Simulation summary

Q: What does r²SCAN give for Al2 B1 Ga1 N4 (space group P21)?
A: The formation energy per atom is -1.28 eV/atom.

Task: estimate the r²SCAN result for B48 Li1 Mn3 Sc1 Si8 (space group Pm).
Answer: formation energy per atom -0.11 eV/atom

Q: What does r2SCAN+U give for Ag1 O5 V2 (space group Pmmn)?
A: The formation energy per atom is -2.01 eV/atom.

Task: estimate the r²SCAN result for Na4WSe4S (space group P21).
Answer: formation energy per atom -0.95 eV/atom

Task: estimate the r2SCAN+U+rVV10 result for Co1 O3 Sb1 (space group Pc).
Answer: formation energy per atom -1.38 eV/atom

Q: What does r²SCAN give for C1 Mo3 Ta3 (space group Fd-3m)?
A: The formation energy per atom is -0.23 eV/atom.

Task: estimate the r²SCAN result for Ge3 N4 (space group Pbcn).
Answer: formation energy per atom -0.09 eV/atom
Measurements on Ge3 N4 (phase not stated) find a formation enthalpy of -61.9 kJ/mol (298 K).

Task: estimate the r2SCAN+rVV10 result for sinoite (Si2ON2).
Answer: formation energy per atom -1.87 eV/atom
In the lab, Si2ON2 (Cmc21) shows a formation enthalpy of -888 kJ/mol (powder, 298.15 K, Knudsen-cell mass spectrometry).

Task: estimate the r2SCAN+rVV10 result for Al1 As1 Ni1 Se1 (space group R-3m).
Answer: formation energy per atom -0.60 eV/atom

Task: estimate the r2SCAN+rVV10 result for rhombohedral Sb2Se3.
Answer: formation energy per atom -0.27 eV/atom
Measurements on Sb2Se3 (orthorhombic, Pnma) find a formation enthalpy of -127.6 kJ/mol (298 K).

Task: estimate the r²SCAN result for Ge1 Na1 Y1 (space group P63/mmc).
Answer: formation energy per atom -0.63 eV/atom

Task: estimate the r²SCAN result for Ba2 Cu3 O7 Sr1 (space group Pmmm).
Answer: formation energy per atom -1.77 eV/atom